{"compound": "AsGaIn₄P₄", "space_group": "Imm2", "method": "PET-OMat-S (machine-learned potential)", "formation energy [eV/atom]": -0.2}
{"compound": "BrH₄N phase III", "measured": "BrH4N (phase II, disordered cubic (CsCl type), P-43m): highest zone-centre phonon 3135 cm⁻¹ (single crystal, 300 K, F2 N-H stretch (nu3), highest Raman-active fundamental, Raman scattering)", "method": "LDA", "remark": "without LO-TO splitting", "highest zone-center phonon frequency [cm-1]": 3060}
{"compound": "Al₂AsInP₂", "space_group": "I-4m2", "method": "PBEsol", "formation energy [eV/atom]": -0.4}
{"compound": "3R-AlCuO₂", "measured": "volume 10.04 Å³/atom (diffraction)", "method": "r²SCAN-L", "volume [Å³/atom]": 10}
{"compound": "CdMg₂S₅Zn₂", "space_group": "I-4m2", "method": "r²SCAN+D4", "hole mass (harmonic mean over directions) [m_e]": 0.587}
{"compound": "AlRuTi₂", "space_group": "Immm", "method": "MACE-MPA-0 (machine-learned potential)", "bulk modulus [GPa]": 157}
{"compound": "Mn3Ge", "space_group": "Fm-3m", "method": "MACE-MPA-0 (machine-learned potential)", "formation energy [eV/atom]": -0.1}
{"compound": "MgCd4S5", "space_group": "R3m", "method": "vdW-DF2", "volume [Å³/atom]": 27}
{"compound": "In6N5As", "space_group": "P31m", "method": "PET-OMat-S (machine-learned potential)", "bulk modulus [GPa]": 101}
{"compound": "AlCuTa", "space_group": "Imma", "method": "HSE06", "volume [Å³/atom]": 14}
{"compound": "Pd", "space_group": "Fm-3m", "system": "+1.2% uniaxial strain along [110]", "measured": "unstrained Pd (Fm-3m): band gap 0 eV (a metal, no gap)", "method": "vdW-DF3-opt1", "calculated band gap [eV]": 0.0}
{"compound": "Bi₂O₄Sr", "space_group": "C2/m", "system": "+1% uniaxial strain along [001]", "method": "vdW-DF-cx", "calculated smallest direct gap [eV]": 2.739}
{"compound": "PbSSeSn", "space_group": "P2/m", "system": "+1.6% biaxial strain in the (010) plane", "method": "LDA", "energy relative to the unstrained cell [meV/atom]": 4.608, "mean in-plane stress, positive in tension [GPa]": 1.792}
{"compound": "As₂Ca₄Cs₃RbSb₂", "space_group": "I4mm", "method": "vdW-DF2", "remark": "doubtful", "hole mass (harmonic mean over directions) [m_e]": 1.396}
{"compound": "Br₆CaTh", "space_group": "C2/m", "method": "rVV10", "bulk modulus [GPa]": 19}
{"compound": "AsAuBa", "space_group": "P-6m2", "method": "PBEsol", "density of states within about 0.4 eV of the Fermi level [states/eV per atom]": 0.280}
{"compound": "Cd₂P₂Ra", "space_group": "P-3m1", "method": "r²SCAN", "mean electron effective mass [m_e]": 0.10}
{"compound": "La2Zn2PSbO2", "space_group": "P4mm", "system": "+1.5% uniaxial strain along [100]", "method": "GAM", "volume [Å³/atom]": 21}
{"compound": "Te₂TlY", "space_group": "R3m", "method": "PET-OMat-S (machine-learned potential)", "formation energy [eV/atom]": -1.1}
{"compound": "HfNb₂O₇", "space_group": "Pa-3", "method": "PBEsol", "lowest optical phonon at the zone centre (negative if imaginary) [cm⁻¹]": 46.38, "mean electronic relative permittivity": 3.499, "long-wavelength refractive index (mean over directions)": 1.871, "birefringence (extraordinary less ordinary index)": 0.000}
{"compound": "N₅Sc₄Y", "space_group": "I4/m", "method": "PET-OMAD-S (machine-learned potential)", "remark": "without LO-TO splitting", "highest zone-center phonon frequency [cm-1]": 577}
{"compound": "Au₂Br₄Cl₂Hf", "space_group": "C2/m", "method": "HSE06", "calculated band gap [eV]": 2.5}
{"compound": "Al₇AsP₄Sb₂", "space_group": "P1", "method": "DD-r²SCANH", "calculated band gap [eV]": 2.1}
{"compound": "O₂Te", "space_group": "P4₂/mbc", "measured": "O2Te (P41212): volume 14.70 Å³/atom (diffraction)", "method": "CHGNet 0.3.0+D3(BJ) (machine-learned potential)", "remark": "doubtful: it relaxed to a cell whose proportions differ from the given one's by over 8%", "volume [Å³/atom]": 15}